Relaxed structures from a DFT study of Sb on Al's site in MgAl2O4 (Fd-3m)

They can include metastable forms and reference structures, such as a clean host or a free molecule. Learned potentials proposed many of the starting structures, and made any amorphous part.

A periodic cell (Al51Mg26O104Sb, charge -4), relaxed in r2SCAN:
182
Lattice="12.1271 4.0424 0 4.0424 0 12.1271 0 -12.1271 4.0424" pbc="T T T"
Mg 9.005 1.056 1.065
O 4.214 -0.102 1.681
O 9.955 -2.139 1.932
O 1.93 -2.051 1.968
Al 8.079 -2.029 2.034
Al 6.061 -0.032 1.972
O 12.224 0.22 1.996
O 3.948 -4.135 2.147
Al 2.029 -3.985 2.058
O 6.196 -1.934 2.143
Al 12.127 2.08 2.096
O 7.955 -0.123 2.155
O 10.156 2.135 2.163
Mg 11.068 -0.958 2.991
Mg 7.085 -5.034 3.067
Mg 3.082 -0.8 3.091
O 1.705 -7.93 3.944
O 11.949 -5.974 3.859
O 10.156 -4.162 3.852
O 2.131 -4.141 3.936
Al 12.026 -3.998 3.922
O 7.955 -1.901 3.946
O 6.133 -0.093 3.93
O 6.173 -8.205 3.973
Al 1.979 -6.066 3.992
Al 10.077 -6.083 4.011
O 3.927 -5.952 3.957
Al 6.036 -1.994 4.048
O 11.91 2.103 3.986
Al 8.057 -8.096 4.075
Al 4.038 -4.043 4.072
O 12.168 -2.059 4.103
Al 8.018 0.018 4.064
Al 10.012 2.014 4.051
O 9.974 -8.004 4.16
O 8.186 -6.193 4.151
O 5.951 -3.91 4.151
O 4.134 -2.116 4.152
O 1.683 -0.071 4.217
O 9.933 0.113 4.15
O 8.11 1.93 4.175
Mg 0.849 -11.296 4.891
Mg 9.146 -2.991 5.01
Mg 13.145 1.033 5.041
Mg 4.95 -7.168 5.229
O 3.607 -8.555 5.356
Al 1.882 -8.258 5.845
O 12.108 -3.923 5.792
Al 3.916 -10.288 5.884
O 5.921 -10.289 5.884
O 1.891 -6.222 5.885
O 9.996 -6.188 5.93
O 5.952 -2.111 5.934
O 1.924 -10.214 5.962
O 8.141 -7.982 5.985
O 4.16 -3.937 5.965
Al 12.147 -2.023 6.014
O 8.179 0.102 5.971
O 9.967 1.891 5.964
Al 10.041 -8.094 6.092
Al 8.084 -6.048 6.066
O 8.046 -4.133 6.076
Al 6.101 -4.021 6.056
Al 4.043 -2.017 6.061
Al 10.104 0.003 6.063
Al 14.112 4.028 6.068
O 11.924 -8.202 6.222
O 6.201 -5.905 6.212
O 2.134 -1.926 6.189
O 10.242 -1.886 6.163
O 3.926 -0.097 6.157
O 12.03 -0.098 6.154
Mg 11.184 -5.078 7.035
Mg 3.137 -5.225 7.143
Mg 7.065 -1.028 7.084
Mg 6.84 -9.017 7.158
O 3.604 -10.821 7.624
O 1.749 -8.493 7.661
Al 1.882 -10.305 7.917
O 8.107 -5.832 7.947
O 6.4 -3.966 7.911
O 10.112 -8.217 8.018
Al 8.222 -3.981 7.996
O 3.95 -1.922 7.971
O 12.099 -1.926 7.951
O 10.277 -0.109 7.975
Sb 4.099 -8.1 8.063
O 8.3 -2.1 8.138
Al 10.197 -2.01 8.075
Al 4.047 0.003 8.053
Al 12.192 -0.014 8.059
Al 14.175 1.997 8.075
Al 11.989 -8.142 8.173
O 12.102 -6.289 8.222
O 10.099 -3.907 8.15
O 5.953 0.099 8.195
O 14.078 0.094 8.191
O 12.257 1.904 8.179
Al 6.2 -5.852 8.251
O 6.346 -7.664 8.517
O 4.472 -5.348 8.538
Mg 4.951 -10.934 9.015
Mg 4.995 -3.241 9.035
Mg 13.356 -3.114 9.003
Mg 9.023 -7.048 9.134
Mg 9.139 0.959 9.137
O 8.284 -3.925 9.946
O 14.012 -6.212 9.955
Al 8.083 -2.079 10.028
O 10.052 -2.135 9.963
O 4.135 0.094 9.98
O 12.259 0.12 9.967
O 14.017 1.933 9.979
O 12.166 -7.989 10.094
Al 12.125 -6.077 10.103
Al 10.167 -4.034 10.076
O 7.982 -0.221 10.129
Al 6.053 -0.057 10.072
Al 14.153 0.026 10.147
Al 12.135 2.029 10.09
Al 8.061 -10.1 10.156
O 6.149 -5.949 10.213
O 10.212 -5.939 10.239
O 12.067 -4.144 10.184
O 6.148 -1.995 10.162
O 10.258 2.136 10.192
O 6.194 -9.944 10.29
Al 6.197 -7.908 10.333
Al 4.172 -5.885 10.281
O 14.297 -1.855 10.267
O 8.1 -8.2 10.381
O 3.869 -3.945 10.442
O 4.466 -7.622 10.803
Mg 3.136 -9.011 10.951
Mg 11.209 -1.059 11.056
Mg 15.14 3.011 11.097
Mg 11.065 -9.132 11.159
Mg 7.232 -4.873 11.28
O 7.986 -2.018 11.926
O 6.186 -0.183 11.942
O 14.261 -8.213 12.016
O 12.023 -5.934 12.018
O 10.235 -4.124 12.008
Al 8.159 -0.132 11.998
O 12.014 2.138 12
O 8.041 -10.064 12.07
Al 12.152 -4.033 12.095
Al 6.059 -2.023 12.121
O 14.144 -0.04 12.084
Al 10.11 1.966 12.094
O 4.158 -10.217 12.218
Al 6.104 -10.102 12.18
O 6.375 -8.235 12.226
Al 10.132 -6.044 12.159
O 3.864 -5.727 12.229
O 14.038 -3.926 12.194
O 12.243 -2.141 12.248
Al 14.146 -1.974 12.153
O 10.108 0.03 12.161
Al 8.183 -8.127 12.25
O 10.054 -7.964 12.319
O 8.26 -6.151 12.313
Al 3.967 -3.915 12.252
O 5.939 -3.859 12.316
O 4.135 -2.027 12.326
Mg 5.015 -7.087 12.984
Mg 13.126 -7.093 13.102
Mg 9.111 -3.011 13.156
O 12.222 -3.944 14.017
O 5.962 -10.253 14.081
Al 4.032 -10.108 14.103
O 8.257 -7.975 14.134
O 10.032 -6.148 14.079
Al 14.119 -4.071 14.076
O 3.868 -8.195 14.164
Al 10.133 -8.057 14.221
Al 8.093 -6.062 14.197
O 14.22 -5.978 14.219
O 6.165 -5.916 14.219
O 12.031 -8.183 14.279
Mg 7.112 -9.078 15.323
O 8.263 -10.447 16.063

A periodic cell (Al51Mg26O104Sb, charge -4), relaxed in r2SCAN:
182
Lattice="12.1271 4.0424 0 4.0424 0 12.1271 0 -12.1271 4.0424" pbc="T T T"
Mg 9.03 1.042 1.042
O 4.195 -0.088 1.699
O 9.978 -2.139 1.903
O 1.934 -2.059 1.967
Al 8.087 -2.022 2.014
Al 6.058 -0.017 1.976
O 12.241 0.185 1.974
Al 2.046 -3.982 2.068
O 6.198 -1.922 2.125
O 7.957 -0.117 2.132
O 10.17 2.12 2.146
Al 12.121 2.059 2.085
O 3.959 -4.137 2.161
Mg 11.072 -0.958 2.988
Mg 7.1 -5.027 3.062
Mg 3.07 -0.805 3.107
O 11.974 -5.967 3.833
O 10.174 -4.153 3.813
O 2.148 -4.138 3.946
Al 12.054 -3.997 3.899
O 7.969 -1.896 3.921
O 6.139 -0.096 3.918
O 4.161 -10.367 4.009
O 6.163 -8.196 3.99
O 1.778 -7.964 3.997
Al 2.007 -6.066 4.026
Al 10.106 -6.073 4.007
O 3.943 -5.962 3.982
Al 6.045 -1.991 4.034
Al 10.007 2.003 4.038
O 11.909 2.075 3.977
Al 8.076 -8.084 4.081
O 10.001 -7.996 4.149
O 8.222 -6.177 4.134
Al 4.053 -4.038 4.083
O 5.961 -3.897 4.136
O 12.208 -2.058 4.063
Al 8.026 0.018 4.053
O 9.936 0.104 4.144
O 4.139 -2.114 4.151
O 1.676 -0.08 4.229
O 8.117 1.912 4.167
Mg 0.835 -11.292 4.901
Mg 9.187 -2.972 4.98
Mg 13.153 1.034 5.045
Mg 4.998 -7.131 5.264
O 3.616 -8.518 5.732
O 12.056 -3.886 5.722
Al 3.869 -10.325 5.924
O 5.904 -10.275 5.912
Al 1.809 -8.259 5.91
O 1.872 -6.219 5.897
O 10.06 -6.162 5.92
O 5.958 -2.097 5.921
O 1.916 -10.22 5.977
O 8.177 -7.959 5.966
Al 8.154 -5.997 6.048
O 8.075 -4.073 6.048
Al 6.138 -3.998 6.042
O 4.18 -3.937 5.967
Al 12.137 -2.007 6.001
O 8.182 0.101 5.968
O 9.971 1.878 5.965
Al 10.06 -8.083 6.092
Al 4.05 -2.022 6.061
Al 10.108 0.008 6.062
Al 14.103 4.017 6.073
O 11.932 -8.225 6.221
O 6.278 -5.861 6.173
O 2.142 -1.935 6.198
O 10.245 -1.864 6.158
O 3.925 -0.1 6.157
O 12.034 -0.089 6.15
Mg 3.156 -5.24 7.146
Mg 11.3 -5.035 7.092
Mg 7.072 -1.029 7.078
Mg 6.867 -8.976 7.165
O 3.59 -10.798 7.667
O 13.487 -4.489 7.652
Sb 4.129 -8.012 7.882
O 8.189 -5.747 7.897
O 6.423 -3.951 7.894
Al 1.845 -10.277 7.961
O 10.098 -8.247 8.014
Al 8.249 -3.939 7.975
O 3.957 -1.928 7.973
O 12.092 -1.898 7.95
O 10.28 -0.092 7.978
Al 4.044 -0.008 8.046
Al 10.207 -1.991 8.087
Al 12.195 -0.008 8.062
Al 14.179 1.993 8.082
Al 11.977 -8.178 8.187
Al 6.26 -5.875 8.187
O 10.124 -3.87 8.159
O 8.31 -2.067 8.153
O 5.944 0.094 8.177
O 14.087 0.091 8.194
O 12.255 1.902 8.195
O 12.041 -6.371 8.269
O 6.742 -7.613 8.546
O 4.522 -5.364 8.527
Mg 4.969 -10.957 9.006
Mg 5.022 -3.245 9.023
Mg 13.319 -3.116 8.987
Mg 8.902 -7.094 9.08
Mg 9.14 0.962 9.135
O 8.283 -3.905 9.946
O 13.996 -6.211 9.96
Al 8.094 -2.061 10.044
O 10.047 -2.117 9.981
O 4.132 0.091 9.967
O 12.266 0.117 9.983
O 14.022 1.922 9.991
O 12.172 -8.024 10.125
Al 12.08 -6.109 10.111
Al 10.156 -4.041 10.076
Al 6.043 -0.064 10.059
Al 14.166 0.011 10.136
Al 12.133 2.023 10.107
Al 8.072 -10.109 10.157
O 6.149 -5.971 10.235
O 10.164 -5.963 10.243
Al 4.219 -5.885 10.246
O 12.046 -4.159 10.199
O 6.155 -1.983 10.16
O 14.315 -1.873 10.239
O 7.973 -0.187 10.151
O 10.239 2.137 10.219
O 6.196 -9.949 10.259
Al 6.239 -7.913 10.266
O 8.152 -8.245 10.45
O 4.425 -7.699 10.397
O 3.89 -3.961 10.429
Mg 3.11 -9.027 10.951
Mg 11.19 -1.038 11.076
Mg 15.154 3.002 11.096
Mg 11.043 -9.139 11.175
Mg 7.251 -4.882 11.269
O 7.984 -1.993 11.941
O 6.17 -0.17 11.94
O 14.266 -8.219 12.021
O 12.007 -5.946 12.024
O 10.218 -4.133 12.017
Al 8.131 -0.096 12.013
O 12.009 2.141 12.016
Al 6.083 -10.107 12.143
O 7.999 -10.074 12.098
Al 12.138 -4.04 12.086
Al 6.067 -2.021 12.132
Al 14.162 -1.998 12.122
O 14.185 -0.079 12.081
Al 10.094 1.995 12.126
O 4.151 -10.214 12.191
O 6.301 -8.212 12.171
Al 10.114 -6.058 12.155
O 3.92 -5.813 12.156
Al 4 -3.953 12.236
O 14.05 -3.932 12.178
O 12.25 -2.141 12.231
O 10.068 0.069 12.162
Al 8.158 -8.13 12.263
O 8.245 -6.162 12.335
O 5.959 -3.874 12.315
O 4.149 -2.054 12.314
O 10.045 -7.975 12.35
Mg 13.119 -7.102 13.104
Mg 5.076 -7.044 13.094
Mg 9.107 -3.008 13.156
O 5.938 -10.256 14.04
O 12.23 -3.939 13.999
Al 4.023 -10.117 14.082
O 8.233 -7.978 14.138
O 10.028 -6.155 14.096
Al 14.128 -4.068 14.062
O 3.898 -8.194 14.153
Al 10.13 -8.061 14.231
Al 8.113 -6.056 14.216
O 14.235 -5.975 14.196
O 12.029 -8.189 14.292
O 6.194 -5.915 14.258
Mg 7.056 -9.124 15.202

A periodic cell (Al23Mg12O48Sb, charge -4), relaxed in r2SCAN with forces of up to 0.23 eV/Å left:
84
Lattice="-8.0847 -4.0424 4.0424 -4.0424 4.0424 8.0847 -4.0424 8.0847 -4.0424" pbc="T T T"
O -5.936 6.291 -1.863
Al -3.917 6.29 -1.869
Al -6.083 8.132 -1.947
O -3.581 4.528 -1.586
Al -7.916 4.044 -0.151
O -9.761 4.059 -0.225
Al -1.99 2.025 -0.021
O -6.019 4.177 0.035
O -7.885 5.87 -0.035
Al -6.066 6.094 0.008
O -6.079 8.014 -0.008
O -3.913 1.934 0.068
O -4.237 6.283 0.052
Mg -11.224 4.724 0.865
Mg -7.09 1.031 0.993
Mg -7.189 9.075 1.181
O -8.418 7.694 1.644
O -7.842 4.036 1.693
O -3.944 0.142 1.906
O -2.139 1.946 1.917
O -10.14 5.933 1.906
Al -8.197 5.906 1.885
O -6.214 5.944 1.931
Al -4.029 2.047 2.002
Al -6.02 4.055 1.96
Al -9.936 0.191 2.113
O -5.91 2.142 2.113
O -9.971 2.162 2.062
O -4.116 3.951 2.122
O -8.076 -0.126 2.196
O -12.326 4.098 2.356
Mg -5.015 -1.02 3.075
Mg -8.936 3.369 3.153
Mg -5.199 7.103 3.158
O -8.492 5.363 3.622
O -10.511 7.614 3.597
O -8.175 -1.982 3.915
O -4.144 2.147 3.941
O -5.939 3.967 3.924
Al -10.244 5.846 3.926
O -9.869 -0.13 4.01
Al -8.057 0.006 4.025
O -6.233 0.136 4.041
Al -6.059 2.05 4.039
Al -4.034 4.047 4.049
O -7.946 1.991 4.147
Al -12.283 4.049 4.215
O -12.159 5.859 4.249
O -10.424 3.995 4.255
Sb -8.416 8.103 4.368
O -7.649 10.818 4.466
Mg -11.109 1.023 4.958
Mg -7.165 5.204 4.998
Mg -10.875 9.029 4.976
O -8.035 0.135 5.842
Al -6.144 -0.189 5.901
O -6.151 1.882 5.93
O -10.24 5.85 5.944
Al -8.05 2.026 6.047
O -3.909 4.127 5.955
O -12.143 7.958 6.038
Al -14.07 8.081 6.039
Al -10.163 4.007 6.097
O -12.101 4.128 6.096
Al -12.115 6.044 6.081
O -9.987 2.105 6.197
O -8.188 3.934 6.176
O -14.039 6.194 6.228
O -5.921 6.215 6.161
Mg -8.998 7.159 6.844
Mg -8.99 -1.013 7.08
Mg -4.984 2.885 7.18
O -12.077 6.257 7.904
O -8.139 2.117 7.972
O -9.974 3.909 8
Al -10.071 2.005 8.088
Al -8.056 4.047 8.072
O -10.191 0.1 8.178
O -12.009 1.905 8.204
O -6.161 4.16 8.201
Al -13.996 6.231 8.217
O -13.789 4.435 8.424
O -10.181 1.911 9.971
Al -12.109 2.001 10.116

A periodic cell (Al51Mg26O104Sb, charge -4), relaxed in r2SCAN:
182
Lattice="12.1271 4.0424 0 4.0424 0 12.1271 0 -12.1271 4.0424" pbc="T T T"
Mg 9.004 1.056 1.073
O 4.203 -0.081 1.699
O 9.957 -2.13 1.935
O 1.935 -2.054 1.969
Al 8.069 -2.023 2.039
Al 6.044 -0.012 1.999
O 12.237 0.207 1.994
Al 2.037 -3.98 2.064
Al 12.129 2.073 2.094
O 3.947 -4.132 2.155
O 6.183 -1.923 2.153
O 7.94 -0.114 2.163
O 10.163 2.13 2.159
Mg 11.077 -0.961 2.999
Mg 7.083 -5.029 3.069
Mg 3.077 -0.802 3.101
O 11.96 -5.971 3.847
O 10.165 -4.157 3.844
O 2.132 -4.14 3.944
Al 12.047 -4.004 3.922
O 7.948 -1.904 3.949
O 6.121 -0.089 3.947
O 4.187 -10.386 3.989
O 6.171 -8.194 3.977
O 1.759 -7.953 3.976
Al 1.99 -6.064 4.011
Al 10.088 -6.075 4.013
O 3.927 -5.948 3.959
Al 10.014 1.995 4.05
O 11.907 2.08 3.983
Al 8.069 -8.088 4.072
O 8.194 -6.186 4.148
Al 4.033 -4.039 4.084
O 12.194 -2.067 4.09
Al 6.027 -1.994 4.059
Al 8.015 0.006 4.075
O 9.987 -7.997 4.153
O 5.94 -3.914 4.158
O 4.124 -2.12 4.163
O 1.671 -0.09 4.223
O 9.934 0.095 4.155
O 8.124 1.903 4.178
Mg 0.847 -11.29 4.896
Mg 9.151 -2.996 5.008
Mg 13.139 1.022 5.052
Mg 4.976 -7.13 5.176
O 3.684 -8.475 5.61
O 12.095 -3.913 5.762
Al 3.892 -10.262 5.922
O 1.96 -10.212 5.928
O 5.899 -10.245 5.937
Al 1.895 -8.258 5.865
O 1.891 -6.225 5.894
O 10.022 -6.176 5.928
O 5.94 -2.118 5.941
O 8.163 -7.977 5.968
O 4.149 -3.953 5.979
Al 12.147 -2.031 6.022
O 8.178 0.09 5.979
O 9.966 1.87 5.97
Al 10.055 -8.09 6.09
Al 8.106 -6.037 6.064
O 8.035 -4.13 6.062
Al 6.093 -4.029 6.064
Al 4.031 -2.03 6.075
Al 10.105 -0.011 6.069
Al 14.077 3.997 6.087
O 11.931 -8.209 6.225
O 6.195 -5.929 6.213
O 2.121 -1.944 6.207
O 10.242 -1.891 6.166
O 3.904 -0.115 6.167
O 12.029 -0.108 6.164
Mg 11.236 -5.061 7.06
Mg 7.057 -1.036 7.086
Mg 6.929 -9.027 7.156
Mg 3.103 -5.244 7.19
O 3.594 -10.801 7.647
O 13.685 -4.508 7.626
O 8.134 -5.808 7.924
O 6.4 -3.977 7.904
Al 1.85 -10.33 7.956
O 10.097 -8.241 8.014
Al 8.219 -3.975 7.996
O 3.943 -1.931 7.983
O 12.092 -1.925 7.965
O 10.273 -0.111 7.982
O 8.297 -2.091 8.146
Al 10.197 -2.012 8.086
Al 4.03 -0.002 8.051
Al 12.185 -0.021 8.078
Al 14.165 1.988 8.095
Al 11.97 -8.17 8.189
O 12.06 -6.339 8.246
Al 6.211 -5.908 8.227
O 10.101 -3.9 8.157
O 5.939 0.1 8.184
O 14.068 0.096 8.218
O 12.243 1.897 8.2
Sb 3.723 -8.079 8.398
O 6.499 -7.699 8.461
O 4.488 -5.369 8.532
Mg 4.917 -10.935 9.048
Mg 5.008 -3.247 9.028
Mg 8.981 -7.067 9.109
Mg 13.34 -3.123 9.055
Mg 9.137 0.962 9.133
O 13.941 -6.283 10.002
O 8.281 -3.91 9.951
Al 8.088 -2.064 10.038
O 10.046 -2.125 9.977
O 4.129 0.096 9.972
O 12.242 0.13 9.995
O 14.007 1.932 10.004
O 12.13 -8.04 10.102
Al 12.084 -6.113 10.121
Al 10.155 -4.038 10.083
O 7.978 -0.194 10.144
Al 6.045 -0.058 10.061
Al 12.12 2.028 10.106
Al 8.067 -10.115 10.161
O 6.194 -5.96 10.176
O 10.178 -5.954 10.25
O 12.035 -4.161 10.207
O 6.152 -1.987 10.16
Al 14.142 0.038 10.175
O 10.236 2.141 10.213
O 6.198 -9.949 10.267
Al 6.24 -7.913 10.253
Al 4.185 -5.84 10.279
O 14.266 -1.8 10.316
O 8.123 -8.223 10.4
O 3.881 -3.94 10.445
O 4.485 -7.616 10.595
Mg 3.067 -9.007 10.925
Mg 11.185 -1.043 11.084
Mg 15.149 3.009 11.1
Mg 11.036 -9.153 11.182
Mg 7.239 -4.878 11.27
O 7.985 -1.993 11.936
O 6.177 -0.173 11.937
O 14.248 -8.233 12.036
O 11.997 -5.943 12.038
O 10.214 -4.128 12.023
Al 8.137 -0.097 12.017
O 12.001 2.146 12.021
Al 6.078 -10.098 12.15
O 8.016 -10.065 12.081
Al 12.137 -4.034 12.103
Al 6.064 -2.02 12.122
O 14.176 -0.028 12.123
Al 10.094 1.994 12.124
O 4.139 -10.207 12.199
O 6.333 -8.221 12.187
Al 8.16 -8.125 12.25
Al 10.113 -6.049 12.165
O 3.897 -5.761 12.204
O 14.033 -3.916 12.208
Al 14.144 -1.967 12.161
O 10.085 0.073 12.184
O 10.037 -7.97 12.335
O 8.244 -6.156 12.324
Al 3.98 -3.923 12.258
O 5.951 -3.864 12.315
O 12.229 -2.133 12.263
O 4.146 -2.032 12.326
Mg 5.049 -7.065 13.045
Mg 13.119 -7.094 13.107
Mg 9.101 -3.001 13.162
O 12.217 -3.937 14.023
O 5.944 -10.253 14.051
Al 4.02 -10.108 14.088
O 8.236 -7.974 14.133
O 10.019 -6.151 14.092
Al 14.119 -4.062 14.082
O 3.883 -8.19 14.167
Al 10.123 -8.058 14.222
Al 8.093 -6.055 14.201
O 14.222 -5.972 14.213
O 6.174 -5.917 14.239
O 12.022 -8.185 14.286
Mg 7.076 -9.112 15.236

A periodic cell (Al23Mg12O48Sb, charge -4), relaxed in r2SCAN with forces of up to 0.17 eV/Å left:
84
Lattice="-8.0847 -4.0424 4.0424 -4.0424 4.0424 8.0847 -4.0424 8.0847 -4.0424" pbc="T T T"
O -5.934 6.287 -1.862
Al -3.912 6.296 -1.864
Al -6.095 8.126 -1.945
O -3.596 4.526 -1.617
Al -7.914 4.048 -0.16
O -9.765 4.06 -0.226
Al -2.003 2.019 -0.019
O -6.02 4.177 0.038
O -7.891 5.869 -0.034
Al -6.069 6.09 0.009
O -6.09 8.007 -0.004
O -3.922 1.932 0.074
O -4.236 6.277 0.051
Mg -11.237 4.718 0.865
Mg -7.117 1.028 0.993
Mg -7.2 9.07 1.186
O -8.425 7.684 1.647
O -7.848 4.036 1.692
O -3.954 0.14 1.913
O -2.152 1.944 1.922
O -10.154 5.918 1.912
Al -8.203 5.897 1.886
O -6.214 5.941 1.932
Al -4.041 2.043 2.009
Al -6.027 4.052 1.965
Al -9.94 0.217 2.121
O -5.925 2.138 2.118
O -9.982 2.177 2.079
O -4.126 3.948 2.13
O -8.088 -0.124 2.215
O -12.336 4.094 2.36
Mg -5.026 -1.018 3.085
Mg -8.938 3.377 3.164
Mg -5.217 7.109 3.169
O -8.496 5.363 3.625
O -10.498 7.611 3.606
O -8.192 -1.985 3.923
O -4.158 2.143 3.949
O -5.951 3.969 3.931
Al -10.252 5.84 3.923
O -9.887 -0.122 4.01
Al -8.07 0.005 4.039
Al -6.071 2.052 4.05
O -6.247 0.134 4.056
Al -4.048 4.047 4.059
O -7.955 1.994 4.16
Al -12.296 4.048 4.222
O -12.169 5.861 4.246
O -10.435 3.999 4.262
Sb -8.366 8.096 4.338
O -7.655 10.817 4.465
Mg -11.116 1.025 4.98
Mg -7.169 5.207 5.005
Mg -10.883 9.03 4.975
Al -6.153 -0.206 5.908
O -8.041 0.131 5.856
O -6.16 1.888 5.939
O -10.255 5.849 5.944
O -3.92 4.125 5.962
O -12.154 7.961 6.03
Al -14.081 8.085 6.037
Al -8.055 2.033 6.056
Al -10.171 4.01 6.104
O -12.113 4.13 6.101
Al -12.126 6.047 6.078
O -9.997 2.107 6.204
O -8.196 3.94 6.18
O -14.049 6.198 6.226
O -5.927 6.207 6.171
Mg -9.007 7.149 6.852
Mg -9.014 -1.016 7.084
Mg -4.994 2.888 7.181
O -12.082 6.269 7.901
O -8.149 2.119 7.975
O -9.988 3.913 8.006
Al -10.083 2.01 8.094
Al -8.065 4.047 8.076
O -10.205 0.105 8.179
O -12.023 1.909 8.211
O -6.17 4.154 8.207
Al -14.001 6.24 8.214
O -13.762 4.453 8.435
O -10.191 1.915 9.977
Al -12.123 2 10.124

A periodic cell (Al51Mg26O104Sb, charge -3, atomic moments summing to 0.6 μB), relaxed in r2SCAN:
182
Lattice="12.1271 4.0424 0 4.0424 0 12.1271 0 -12.1271 4.0424" pbc="T T T"
Mg 9.015 1.046 1.057
O 4.198 -0.073 1.698
O 9.969 -2.134 1.931
O 1.934 -2.061 1.966
Al 8.075 -2.024 2.034
Al 6.045 -0.015 1.994
O 12.237 0.192 1.989
Al 2.037 -3.985 2.064
O 6.185 -1.924 2.142
Al 12.13 2.066 2.088
O 3.947 -4.136 2.152
O 7.944 -0.115 2.153
O 10.165 2.126 2.152
Mg 11.086 -0.975 3.012
Mg 7.081 -5.034 3.059
Mg 3.078 -0.814 3.098
O 11.968 -5.974 3.858
O 10.18 -4.162 3.86
O 2.134 -4.146 3.947
Al 12.071 -4.023 3.946
O 7.953 -1.908 3.943
O 6.129 -0.097 3.939
O 4.164 -10.339 4.024
O 6.161 -8.197 3.965
O 1.811 -7.972 4.023
Al 2.004 -6.068 4.023
Al 10.088 -6.078 4.016
O 3.93 -5.955 3.955
Al 10.022 1.993 4.045
O 11.912 2.082 3.978
Al 8.067 -8.09 4.06
O 9.984 -7.997 4.149
O 8.189 -6.189 4.146
Al 4.036 -4.038 4.076
O 12.212 -2.09 4.099
Al 6.032 -2 4.051
Al 8.021 0.001 4.066
O 5.945 -3.919 4.154
O 4.129 -2.121 4.158
O 1.677 -0.085 4.22
O 9.938 0.095 4.153
O 8.129 1.904 4.171
Mg 0.867 -11.272 4.915
Mg 9.142 -3.006 5.011
Mg 13.139 1.022 5.049
Mg 4.992 -7.12 5.141
O 3.741 -8.437 5.818
O 12.124 -3.924 5.797
Al 3.904 -10.27 5.942
O 5.9 -10.244 5.945
Al 1.908 -8.238 5.914
O 1.899 -6.225 5.915
O 10.011 -6.184 5.931
O 5.943 -2.12 5.936
O 1.965 -10.17 5.958
O 8.162 -7.979 5.962
O 4.151 -3.948 5.969
Al 12.144 -2.03 6.025
O 8.174 0.095 5.973
O 9.961 1.88 5.965
Al 10.06 -8.096 6.081
Al 8.096 -6.048 6.062
O 8.036 -4.147 6.076
Al 6.094 -4.027 6.06
Al 4.031 -2.031 6.071
Al 10.101 -0.008 6.064
Al 14.084 3.999 6.084
O 11.938 -8.21 6.219
O 6.181 -5.932 6.208
O 2.119 -1.942 6.204
O 10.238 -1.897 6.161
O 3.903 -0.118 6.169
O 12.026 -0.11 6.159
Mg 6.966 -9.045 7.134
Mg 11.203 -5.071 7.056
Mg 7.059 -1.038 7.081
Mg 3.098 -5.197 7.172
O 3.604 -10.815 7.657
O 13.738 -4.481 7.709
O 8.097 -5.85 7.941
O 6.394 -3.985 7.906
Al 1.86 -10.331 7.96
O 10.107 -8.24 8.005
Al 8.209 -3.99 8.008
O 3.937 -1.933 7.981
O 12.075 -1.92 7.96
O 10.261 -0.109 7.974
O 8.289 -2.097 8.149
Al 10.18 -2.011 8.081
Al 4.03 -0.013 8.055
Al 12.172 -0.013 8.074
Al 14.159 1.992 8.093
Al 11.979 -8.166 8.177
O 12.073 -6.326 8.236
Al 6.185 -5.903 8.207
O 10.088 -3.909 8.162
O 5.938 0.099 8.175
O 14.056 0.098 8.214
O 12.236 1.898 8.198
Sb 3.777 -8.082 8.349
O 6.302 -7.736 8.392
O 4.471 -5.358 8.513
Mg 4.93 -10.98 9.045
Mg 5.006 -3.235 9.027
Mg 9.042 -7.051 9.118
Mg 13.274 -3.084 9.053
Mg 9.124 0.974 9.11
O 13.968 -6.256 9.986
O 8.272 -3.915 9.955
Al 8.084 -2.059 10.042
O 10.04 -2.125 9.976
O 4.128 0.092 9.973
O 12.239 0.122 9.993
O 14.004 1.929 10.002
Al 8.06 -10.111 10.142
O 12.143 -8.021 10.096
Al 12.096 -6.099 10.117
Al 10.151 -4.031 10.091
O 7.973 -0.176 10.146
Al 6.041 -0.059 10.057
Al 12.114 2.023 10.105
O 6.18 -9.949 10.247
Al 6.194 -7.932 10.228
O 6.161 -6.002 10.162
O 10.194 -5.943 10.25
O 12.04 -4.154 10.21
O 6.15 -1.981 10.161
Al 14.14 0.032 10.164
O 10.222 2.139 10.208
O 8.076 -8.203 10.34
Al 4.178 -5.838 10.261
O 14.281 -1.831 10.285
O 3.881 -3.949 10.437
O 4.399 -7.648 10.51
Mg 3.064 -9.049 10.991
Mg 11.17 -1.036 11.091
Mg 15.15 3.005 11.102
Mg 11.047 -9.146 11.17
Mg 7.215 -4.898 11.248
O 7.982 -1.981 11.935
O 6.174 -0.163 11.939
O 14.246 -8.227 12.031
O 12.006 -5.941 12.034
O 10.218 -4.127 12.025
Al 8.125 -0.079 12.018
O 11.996 2.143 12.018
Al 6.069 -10.102 12.134
O 8.001 -10.04 12.058
O 6.294 -8.207 12.147
Al 12.137 -4.034 12.111
Al 6.064 -2.02 12.122
O 14.179 -0.053 12.105
Al 10.088 2.001 12.123
O 4.137 -10.216 12.202
Al 8.138 -8.105 12.212
Al 10.115 -6.046 12.16
O 3.91 -5.785 12.179
O 14.04 -3.922 12.212
Al 14.15 -1.98 12.153
O 10.067 0.091 12.179
O 10.02 -7.968 12.307
O 8.237 -6.155 12.306
Al 3.986 -3.936 12.252
O 5.952 -3.874 12.31
O 12.236 -2.134 12.254
O 4.146 -2.044 12.322
Mg 5.052 -7.056 13.082
Mg 13.119 -7.095 13.114
Mg 9.094 -3.001 13.155
O 5.937 -10.254 14.033
O 12.225 -3.937 14.026
Al 4.019 -10.117 14.096
O 8.223 -7.972 14.105
O 10.014 -6.158 14.08
Al 14.127 -4.059 14.096
O 3.899 -8.197 14.187
Al 10.114 -8.067 14.2
Al 8.092 -6.054 14.19
O 14.228 -5.97 14.219
O 6.177 -5.923 14.249
O 12.013 -8.189 14.276
Mg 7.06 -9.123 15.173
